| Crystal | Symmetry | System | Theory | Remark | Result | expt. |
|---|---|---|---|---|---|---|
| dicopper selenide | No. 224 | - | optB88-vdW | - | theoretical bandgap energy 1.55 eV | Cu2Se (phase not stated): band gap = 1.4 eV |
| RbKMg2As2 | No. 99 | - | DFT-HSE06 | - | theoretical bandgap energy 1.84 eV | - |
| CdSnSe | P3m1 | - | GAM | - | average volume per atom 34.2 Å3/atom | - |
| Sn2GePb2 | R-3m | - | PET-MAD-S 1.6 (machine-learned potential) | without LO-TO splitting | highest-frequency Γ mode without LO–TO splitting 201 cm-1 | - |
| Mg3Sc4Cu | No. 123 | - | SOGGA11 | - | average volume per atom 23.3 Å3/atom | - |
| MgLa2O4 | No. 64 | - | DFT-r2SCAN | - | average volume per atom 13.7 Å3/atom | - |
| moganite (SiO2) | C2/c | +1.5% biaxial strain in the (010) plane | r²SCAN+D3(BJ)-ATM | - | strain-induced change in total energy 1.702 meV atom⁻¹; mean in-plane normal stress in the tension-positive convention 1.482 GPa | - |
| monoclinic hafnium(IV) oxide | - | ε_[100] = -1.2%, uniaxial | PBE0 | - | theoretical Eg^dir 6.545 eV | unstrained HfO2 (monoclinic, P21/c): smallest direct gap = 5.61 eV (powder, 300 K, diffuse reflectance) |
| Ti6InPb | No. 200 | - | DFT-PBEsol | - | density of states within about 0.2 eV of the Fermi energy 1.553 states/eV per atom; GH 44.60 GPa; polycrystalline Young's modulus (Hill) 118.9 GPa; elastic tensor component C11 210.0 GPa; elastic tensor component C12 72.46 GPa; elastic tensor component C44 33.15 GPa | - |
| WTiSi2C4 | No. 156 | - | HSEsol | - | theoretical bandgap energy 0.00 eV | - |
| ZrTiHfS6 | No. 8 | - | r²SCAN+D3(BJ) | doubtful | me* 0.78 m_0 | - |
| GaAs | I4mm | - | DFT-PBEsol | - | average volume per atom 20.0 Å3/atom | GaAs (F-43m): volume = 22.59 Å³/atom (diffraction) |
| Ti6BSi2 | No. 189 | - | DFT-r2SCAN | - | average volume per atom 14.6 Å3/atom | volume = 14.86 Å³/atom (diffraction) |
| SnGe4 | No. 160 | +1.6% [0001] uniaxial strain, lateral dimensions fixed | DFT-PBEsol | - | lowest optical-branch frequency at the BZ center (negative for an imaginary mode) 36.94 cm-1 | - |
| Heusler MnFe2Si | - | -0.8% equibiaxial strain in (110) | DFT-r2SCAN | - | average volume per atom 10.6 Å3/atom | unstrained MnFe2Si (Fm-3m): volume = 10.92 Å³/atom (diffraction) |
| Bi3AsS3Te3 | No. 6 | - | rVV10 | - | average volume per atom 30.0 Å3/atom | - |